LaYAl2O6 [R32] by HSE06@PBE => calculated Eg^dir 6.717 eV
2H-MoTe2, +3.6% strain along [1-100], no Poisson relaxation by HSE06@PBE => calculated Eg^dir 1.289 eV [expt.: unstrained MoTe2 (P63/mmc): smallest direct gap 1.06 eV (spectroscopic ellipsometry)]
thenardite (Na2SO4) [Fddd], ε_biax = +3% in the (001) plane, all other strains zero by DFT (PBEsol) => calculated Eg^dir 4.817 eV
AgKBrI [R3m], 1.5 GPa by DFT (PBEsol) => calculated Eg^dir 2.152 eV
In3GaSe4 [I-42m] by mBJ => calculated Eg^dir 0.375 eV
SnSrO2 [R3m] by PBE0@PBE => calculated Eg^dir 3.954 eV
GeSiO4 [Cmmm], under biaxial strain of +3% in the (001) plane by DFT (PBE) => calculated Eg^dir 2.767 eV
Ga2Se3 [P6_122], 1.5 GPa by PBE+D3 => calculated Eg^dir 1.274 eV [expt.: Ga2Se3 (α, sphalerite, F-43m) at ambient pressure: smallest direct gap 2.1 eV]
CuAgO [Cmcm], under biaxial strain of +3% in the (100) plane by DFT (PBEsol) => calculated Eg^dir 1.080 eV
Sn2GeSi7 [Imm2], strained +4.5% in shear between [001] and [100] by HSE06 hybrid DFT => calculated Eg^dir 0.496 eV
Ge3SSeTe [P3m1], under biaxial strain of -1.5% in the (11-20) plane by DFT (PBE) => calculated Eg^dir 0.516 eV
Sr2TiPbO6 [Amm2], at 9 GPa by HSEsol => calculated Eg^dir 3.270 eV
SnZrBa2O6 [Fm-3m] by PBEsol+U => calculated Eg^dir 4.209 eV [expt.: BaZr0.5Sn0.5O3 (alloy, Pm-3m): band gap 4.2 eV (UV-vis diffuse reflectance at room temperature)]
HfO2 [C2/m] by HSE06@PBE => calculated Eg^dir 7.160 eV [expt.: HfO2 (monoclinic, P21/c): smallest direct gap 5.61 eV (powder, 300 K, diffuse reflectance)]
wurtzite BeO [P63mc], +3% uniaxial strain along [0001] by GW (G0W0 from PBE) => calculated Eg^dir 9.981 eV [expt.: unstrained BeO (wurtzite, P63mc): band gap 10.6 eV]
Li6NBr3 [I4/m], input geometry with Cm symmetry by PBE+D3(BJ) => calculated Eg^dir 2.348 eV
AlGa2N3 [P3m1], ε_biax = +3% in the (0001) plane, all other strains zero by HSEsol => calculated Eg^dir 3.141 eV [expt.: AlGa2N3 (alloy, P63mc): band gap 4.09 eV (film, photoluminescence peak)]
zinc-blende BP by PBE+D3 => calculated Eg^dir 3.410 eV [expt.: BP (F-43m): smallest direct gap 4.25 eV (film, photo- and electroreflectance)]
HfSeO, sheet, +1% biaxial strain in its plane by HSE06@PBE => calculated Eg^dir 2.778 eV
SnZrHf2O8 [Pmm2] by DFT (PBE) => calculated Eg^dir 2.439 eV
AlScYN3 [Imm2], under biaxial strain of +2.4% in the (001) plane by DFT (PBE) => calculated Eg^dir 1.307 eV
Hf2SSe3 [P3m1] by DFT-LDA (remark: doubtful: the gap is so narrow that the bands may be crossed or inverted) => calculated Eg^dir 1.082 eV [expt.: Hf2SSe3 (alloy, P-3m1): band gap 1.35 eV (300 K, optical absorption edge)]
Sn2Zn4SiGeO12 [R3], 10 GPa by HSE06@PBE => calculated Eg^dir 3.800 eV
Li2SrSiO4 [P3121], at 5 GPa by HSE06@PBE => calculated Eg^dir 6.949 eV